Calculated properties

* ordered ZnSn₀.₅Si₀.₅O₃ in R3, rhombohedral, -1.2% biaxial strain in the (0001) plane: DFT (PBEsol) out-of-plane strain ε_⊥ for the (0001) orientation 0.920 %
* Li₂MgMn₃O₈ in R3̄m, rhombohedral, -2.4% biaxial strain in the (0001) plane: DFT (PBE) volume 10 Å^3/atom
* NbWCSi in Pmm2, orthorhombic: DFT (PBE) electronic density of states near the Fermi level (within about 0.2 eV) 0.449 states/eV per atom, mean carrier speed at the Fermi energy 4.046 10⁵ m/s
* GaAlAsSb in R3m: DFT (PBE) (remark: doubtful: the gap is so narrow that the bands may be inverted) harmonic average of the effective mass of holes over crystal directions 0.080 m_0
* Ga3NPAs in Imm2: DFT (PBEsol) (remark: without LO-TO splitting) highest optical phonon frequency at Γ 457 cm⁻¹
* elemental gallium (Ga) in Cmce, orthorhombic, +1% biaxial strain in the (100) plane, other dimensions held: DFT (PBEsol) (remark: doubtful: the k-mesh, or the interpolation on it, may be too coarse; without LO-TO splitting) highest optical phonon frequency at Γ 232 cm⁻¹; vs expt.: unstrained Ga (Cmce): highest zone-centre phonon = 246 cm⁻¹ (Raman scattering)
* LiAsSe₂ in C2/m, monoclinic, started as C2/m: PET-MAD-S 1.6 (machine-learned potential) formation energy -0.6 eV per atom
* InGaAlAs₃ in P3m1, trigonal: GFN1-xTB (tight binding) (remark: without LO-TO splitting) highest optical phonon frequency at Γ 325 cm⁻¹